Calculated properties

HgMg2Te5Zn2 in R3m, rhombohedral was studied in r2SCAN+D4, where its cell volume per atom equals 31.6 Å3/atom.

Within PET-OMat-S (machine-learned potential), AlH6Rb3 in Fm-3m, cubic is found to have a bulk elastic modulus of 21 GPa.

C3Mo2Nb3Ti in P3m1, trigonal was studied in GGA-PBEsol, where its formation energy from the elements equals -0.47 eV atom⁻¹.

L12 HfPt3 in Pm-3m, cubic was studied in rSCAN, where its D(E) averaged from about 0.2 eV below to about 0.2 eV above EF equals 0.064 states/eV per atom.

Al2Na2PoTe3 in Fmm2, orthorhombic was studied in r²SCAN, where its cell volume per atom equals 30.1 Å3/atom.

Within PET-OMat-S (machine-learned potential), wurtzite OZn in P63mc, hexagonal (shear strain of +3% between the [1-100] and [11-20] directions) is found to have an energy difference ΔE with respect to the unstrained lattice of 1.473 meV atom⁻¹ and a τ_shear of 1.262 GPa.

Zr2N2Se in P63/mmc (at 12 GPa) was studied in HISS, where its computed minimum vertical band gap equals 3.034 eV.

BiGa2Sb in P-4m2, tetragonal was studied in MS0, where its cell volume per atom equals 30.4 Å3/atom.

Within HSE, Na2Pd3Se4 in Fmmm, orthorhombic is found to have a formation energy from the elements of -0.74 eV atom⁻¹.

TiNiGe in P-62m was studied in r²SCAN, where its D(E) averaged from about 0.2 eV below to about 0.2 eV above EF equals 0.590 states/eV per atom.

Within SevenNet-l3i5 (machine-learned potential), HgMnPd in P4/nmm, tetragonal (remark: not the ground state; doubtful: it relaxed to a cell whose proportions differ from the given one's by over 8%; without LO-TO splitting) is found to have an ω_max(Γ) of 314 1/cm.

L12 Fe3Pt (+3% biaxial strain parallel to (111)) was studied in MEAM (force field) (remark: without LO-TO splitting), where its ω_max(Γ) equals 227 1/cm.

Within r²SCAN, Cs3PS3 in R3m, rhombohedral (under uniaxial strain of +1.5% in the [1-100] direction) is found to have an energy difference ΔE with respect to the unstrained lattice of 0.334 meV atom⁻¹ and a σ (uniaxial, tension positive) of 0.198 GPa.

CuF6Sn in P-1, triclinic was studied in vdW-DF-cx, where its largest single-site spin moment (m_max) equals 0.750 μB.

Within GGA-PBEsol, Si in Ia-3 (at 8 GPa) is found to have a cell volume per atom of 16.7 Å3/atom. As measured, Si (Ia-3) at ambient pressure has a volume of 18.26 Å³/atom (diffraction).

Within GGA-PBEsol, B2CaGeO6 in R-3, rhombohedral is found to have a polycrystalline shear modulus in the Voigt-Reuss-Hill approximation of 71.05 GPa, an E_VRH of 181.8 GPa, a C11 of 322.6 GPa, a C12 of 96.28 GPa and a C13 of 80.00 GPa.

Within GGA-PBEsol, Mn6InGaC2 in Fm-3m (-1% uniaxial strain along [001]) is found to have a D(E) averaged from about 0.2 eV below to about 0.2 eV above EF of 0.766 states/eV per atom, a spin polarization around the Fermi energy of -38.87 %, a largest single-site spin moment (m_max) of 1.275 μB, an energy difference ΔE with respect to the unstrained lattice of 1.388 meV atom⁻¹ and a σ (uniaxial, tension positive) of -4.221 GPa.

A15 AuZr3 was studied in GGA-PBEsol, where its lowest zone-center optical phonon frequency (negative if imaginary) equals 89.15 1/cm.

Within r2SCAN+D3(BJ), MoS4V in Pm, monoclinic is found to have a formation energy from the elements of -1.06 eV atom⁻¹.

AlCuNi2 in Pmmm, orthorhombic was studied in PET-OMAD-S (machine-learned potential), where its polycrystalline shear modulus in the Voigt-Reuss-Hill approximation equals 79.11 GPa, its E_VRH equals 205.8 GPa, its Hill-averaged Poisson ratio equals 0.301, its longitudinal sound speed in the polycrystalline material equals 6.009 km/s, its shear sound speed (polycrystalline) equals 3.208 km/s and its elastic Debye temperature θD equals 476.5 K.

Within HSE, Ba4PbSe4Te in I4/m, tetragonal (same cell size and shape as Sr4PbTeSe4) is found to have a computed minimum vertical band gap of 2.403 eV.

Within r2SCAN+SOC, GeSi3Sn6 in R3m, rhombohedral (at 6 GPa) is found to have a cell volume per atom of 26.6 Å3/atom.

Ir3Ni2 in C2/m, monoclinic was studied in GGA-PBEsol, where its cell volume per atom equals 12.7 Å3/atom.

Within SevenNet-l3i5 (machine-learned potential), Co2CsO4Rb3 in Amm2, orthorhombic (remark: without LO-TO splitting) is found to have an ω_max(Γ) of 833 1/cm.